Calculated properties

HSE06, as a correction to r2SCAN+rVV10 run on 2H-WS2 (P63/mmc), (0001) surface finished: E_vac − E_VBM (HSE06) = 5.47 eV, E_vac − E_CBM (HSE06, most stable face) = 3.94 eV [expt.: WS2 (R3m): ionisation energy = 5.74 eV (film, 1 layer), electron affinity = 3.62 eV (film, 1 layer, inverse photoemission with UPS)]
DFT (r2SCAN) run on Ba3C3CoN3 (P6_3/m, #176), temperature: 300, carriers: electrons, doping: 19 finished: electron mobility μ_e at 300 K along the second-highest-mobility axis (AMSET) = 13 cm²/(V s), Fröhlich scattering fraction for electrons in the impurity-free crystal at 300 K = 100 %, polar optical phonon scattering rate of electrons in the pure crystal at 300 K = 141.7 per ps, μ_e (n = 10¹⁹ cm⁻³, 300 K, AMSET) = 18 cm²/(V s), electron conductivity σ_n at 300 K (10¹⁹ electrons/cm³, AMSET) = 29 S/cm, AMSET power factor at 300 K and optimal electron doping along the most favourable axis = 6.3 μW/(cm K²)
DFT (r2SCAN) run on WO3 (P4/nmm), (111) surface finished: γ_surf = 0.64 J m-2
r2SCAN+rVV10 run on As4Ba4Ge (110) (P-43n, #218) finished: γ_surf = 0.91 J m-2
hybrid DFT (HSE06) run on Zn3TeSe2 (Cc) finished: calculated VBM–CBM gap = 2.20 eV
hybrid DFT (HSE06) run on O8SnTi3 (P2/m, #10) finished: calculated direct band gap = 3.50 eV, bandgap calculated with spin–orbit coupling (SOC) = 3.50 eV, density = 5.04 g cm⁻³, ΔE vs. competing phases = 39 meV per atom
DFT (r2SCAN) run on HeO3Y2 (Ia-3, #206), spin polarization neglected finished: average volume per atom = 12.8 Å3/atom
DFT (r2SCAN) run on Dy3Ga9Rh2 (001) (Immm, #71) finished: r2SCAN energy change on adsorption of H2O without dissociation = -0.96 eV
HSE06 with spin-orbit coupling where it matters, at 300 K run on HfO5Y2 (Cmcm, #63) finished: density of states effective mass for electrons m_de with the HSE06 hybrid functional = 0.51 m0
hybrid DFT (HSE06) run on 2H-NiO3Sr finished: magnetization M = 0.00 μB/atom
r2SCAN+rVV10 run on Ba2CuO4Sc (P4/mmm, #123) finished: shear modulus G = 39 GPa, Young's modulus = 104 GPa
DFT (r2SCAN) run on Ga3Hf3Nb2 (P6_3/mcm, #193), point defect O_i finished: O binding energy (one added atom) = 5.71 eV, relaxation volume of one O interstitial = -2.7 Å³, M_tot(host cell + one O atom) − M_tot(host cell) = 0.00 Bohr magnetons